C6H8Cl2N4S2 (P21/c): theory against experiment

Volume: calculated: r²SCAN+rVV10 11.39 Å³/atom | expt.: 12.05 Å³/atom (298 K, diffraction)